Calculated properties

HISS run on In2PbGeI4Br2 [Cm] finished: cell volume per atom = 40 Å³/atom
HSE06 run on Ca2PdNiZn [Imm2], pressurized to 20 GPa finished: calculated energy band gap = 0.0 eV
LDA run on NaH2N [P-421m], -1% biaxial strain in the (001) plane finished: cell volume per atom = 9 Å³/atom [expt.: unstrained NaH2N (Fddd): volume = 11.79 Å³/atom (diffraction)]
PBEsol run on Ca2MgY3Te3Se3 [Cm] finished: formation energy from the elements = -1.6 eV per atom
r2SCAN+SOC run on In2S [R-3m] finished: DOS within ~0.2 eV of E_F = 0.304 states/eV per atom
PBEsol+D3 run on gamma-InSe [R3m] finished: cell volume per atom = 28 Å³/atom
MS-B86bl run on BaCuZnIn [R3m], using the BaPtZnIn cell parameters finished: DOS within ~0.2 eV of E_F = 0.694 states/eV per atom, mean Fermi velocity ⟨v_F⟩ = 4.106 10⁵ m/s
PET-OMAD-S (machine-learned potential) run on CdHg2Zn2S5 [Imm2] finished: softest optical mode frequency at q = 0 (negative if unstable) = 18.13 cm-1, lattice thermal conductivity (κ_xx + κ_yy + κ_zz)/3 at 300 K = 1.628 W m-1 K-1, orientation-averaged phonon thermal conductivity at 300 K for isotopically pure material = 1.661 W m-1 K-1
WC run on Al2InP3 [P6322] (remark: doubtful: it includes the strain energy of another functional's geometry) finished: E_mix (ref. AlP and InP, both P63/mmc) = 78.36 meV per atom
PBEsol run on Pd7Zn [Fm-3m] finished: bulk elastic modulus = 195 GPa
r2SCAN run on NaCuF6 [R-3m], pressurized to 1.5 GPa finished: softest optical mode frequency at q = 0 (negative if unstable) = -61.42 cm-1
HISS run on Pb2HfZrO6 [P1], at 6 GPa finished: softest optical mode frequency at q = 0 (negative if unstable) = 33.27 cm-1
r2SCAN+D3(BJ) run on SrMgCu2 [R3m] finished: formation energy from the elements = 0.0 eV per atom
PET-OMAD-S (machine-learned potential) run on Sc3GaN4 [Cmmm], (010) plane strained biaxially by -1% finished: strain energy per atom = 2.735 meV per atom, mean in-plane stress (negative in compression) = -4.150 GPa
TPSS run on NaIn2BiI6 [R3] (remark: doubtful: it includes the strain energy of another functional's geometry) finished: formation energy from the elements = -0.7 eV per atom
PBEsol run on Hf3MoIr2 [Cmmm] finished: cell volume per atom = 17 Å³/atom
r2SCAN+rVV10 run on NiAuBi2 [P-3m1] finished: cell volume per atom = 22 Å³/atom
SG4 run on Sc2HfS4 [Cmmm] finished: DOS within ~0.2 eV of E_F = 0.398 states/eV per atom
N12 run on VGeP [I4mm] finished: softest optical mode frequency at q = 0 (negative if unstable) = 192.5 cm-1
r2SCAN run on Sc3Cu2Zn [P4/mmm], -0.5% strain applied along the [110] axis finished: mean transverse normal strain = 0.136 %
r2SCAN+D3(BJ)-ATM run on InGa3PSb2As [Pmm2], -3% strain along the [001] axis, no transverse cell relaxation finished: calculated energy band gap = 0.4 eV
PBEsol run on Mg2ScPd3 [P4/mmm] finished: bulk elastic modulus = 108 GPa
PBEsol run on Ti4Co7Ni [P2/m] finished: formation energy from the elements = -0.3 eV per atom
vdW-DF-C09 run on Ca3NbVO8 [Cm] (remark: doubtful) finished: direction-averaged hole mass m_h (harmonic mean) = 2.386 m_e
HSE06 run on Cd5SSeTe3 [R3m], -1.6% strain applied along the [0001] axis finished: calculated lowest direct band-gap energy E_dir = 1.049 eV, strain energy per atom = 1.475 meV per atom, uniaxial tensile stress (negative in compression) = -0.914 GPa
N12 run on CaScNi2Ga2 [P-3m1] (remark: without LO-TO splitting) finished: ω_max(Γ) = 247 cm-1
HSE06 run on Pb2SiO4 [I4/mmm] finished: electron effective mass m* = 0.33 m_e
PBEsol+D3(BJ) run on Li2Ba2PAs [P-6m2] finished: electron effective mass m* = 0.34 m_e
HSE06 run on MoNi [P21/m] finished: cell volume per atom = 13 Å³/atom
SevenNet-l3i5 (machine-learned potential) run on Ca2Y6Ga3Si [I4mm] (remark: doubtful: it relaxed to a cell whose proportions differ from the given one's by over 8%) finished: C44 = 17.84 GPa, Poisson's ratio (Voigt–Reuss–Hill average) = 0.341, longitudinal acoustic velocity (polycrystalline average) = 3.813 km/s, transverse elastic wave velocity in the polycrystal = 1.873 km/s, θ_D from elastic constants = 208.8 K
PBEsol run on Cs2NaRhI4Br2 [C2/m] finished: bulk elastic modulus = 8 GPa
PBEsol run on Ba3B2Ti3O12 [P-62m], (0001) plane strained biaxially by +1.6% finished: cell volume per atom = 13 Å³/atom [expt.: unstrained Ba3B2Ti3O12 (P-62m): volume = 13.03 Å³/atom (diffraction)]